DFT results

crystal, symmetry, case, method, remark, volume per atom [Å³ per atom], experiment
C10H14O4Pt, P-1, -0.8% (001) biaxial strain, r2SCAN+rVV10, -, 9, "unstrained C10H14O4Pt (P-1): volume 9.54 Å³/atom (200 K, diffraction)"
Sc5HfMn4, P4/mmm, -, PET-OMat-S (machine-learned potential), doubtful: it relaxed to a cell whose proportions differ from the given one's by over 8%, 18, -
Sc2GeTe, I-42d, -, DFT-PBEsol, -, 31, -
Co4CuAl5, R-3m, +1% (0001) biaxial strain, DFT (r2SCAN), -, 12, -
Ti3Ru2Cu, P4/mmm, [001] axis strained uniaxially by +1.6%, PET-MAD-S 1.6 (machine-learned potential), -, 15, -
W4ReMo3Sn4, Amm2, -, DFT (r2SCAN), -, 19, -
Ti6CuTe2, P-62m, -, PET-MAD-S 1.6 (machine-learned potential), -, 18, -
RuRhNiIr, Cmm2, -, hybrid DFT (HSE06), -, 13, -
Ti3Se2Te4, P-3m1, -, rVV10, -, 26, -
TaVPd10, C2/m, -, DFT-PBEsol, -, 15, -
Mo3Te4, R-3, +1.6% biaxial strain in the (11-20) plane, DFT-PBEsol, -, 25, "unstrained Mo3Te4 (R-3): volume 24.94 Å³/atom (293 K, diffraction)"
Li7Al, P-1, -, DFT (r2SCAN), -, 19, -
half-Heusler MgCuSb, F-43m, +3% (001) biaxial strain, DFT (LDA), -, 20, unstrained MgCuSb (F-43m): volume 19.55 Å³/atom (diffraction)
CH7P7O4, Pc, -, r2SCAN+D3(BJ), -, 14, -
Ti4MoWSe2Te10, Cm, [010] axis strained uniaxially by -3%, r2SCAN+rVV10, -, 26, -
NbWFe2Co8, P-4m2, -, CHGNet 0.3.0 (machine-learned potential), -, 12, -
hcp Sc, -, -, SCAN, -, 25, volume 25.00 Å³/atom (diffraction)
413 MAX phase Ti4AlN3, -, +2.4% (0001) biaxial strain, DFT-PBEsol, -, 11, unstrained Ti4AlN3 (P63/mmc): volume 11.33 Å³/atom (diffraction)
HfZrCo2Au2Zn2, P-4m2, -, SevenNet-l3i5 (machine-learned potential), -, 16, -
Hg3S2Te, Cc, P1 ordering, Stillinger-Weber (force field), -, 28, -
ThCr2Si2-type BaPd2As2, -, -, DFT (r2SCAN), -, 21, -
CaMgPH, P63mc, -, DFT-PBEsol, -, 18, -
InSnBi, Pnma, +1% (010) biaxial strain, DFT-PBEsol, -, 29, -
Sc6TeSe, Amm2, -, hybrid DFT (HSE06), -, 22, -
Ti3VAl2N2, P-3m1, P-3m1 order with 17% unlike pairs, DFT-PBEsol, -, 13, -
HfTi2SnS8, P3m1, -, r2SCAN+D3(BJ), -, 21, -
SrAu3Ga, I4mm, -, DFT (r2SCAN), doubtful: it relaxed to a cell whose proportions differ from the given one's by over 8%, 22, -
MnIn12, Im-3, under an applied pressure of 1 GPa, DFT (r2SCAN), -, 25, -
BaIn2O4, P21/m, +0.8% biaxial strain in the (100) plane, DFT-PBEsol, -, 16, unstrained BaIn2O4 (P21/c): volume 14.68 Å³/atom (diffraction)
UHg2, P6/mmm, +3.6% biaxial strain in the (0001) plane, hybrid DFT (HSE06), -, 24, unstrained UHg2 (P6/mmm): volume 23.00 Å³/atom (diffraction)
La6UO12, R-3, +1.5% (0001) biaxial strain, LDA+SOC, -, 16, unstrained La6UO12 (R-3): volume 16.62 Å³/atom (diffraction)
Sn3Pb3STe5, Cm, -2.4% (001) biaxial strain, PET-MAD-S 1.6 (machine-learned potential), -, 32, -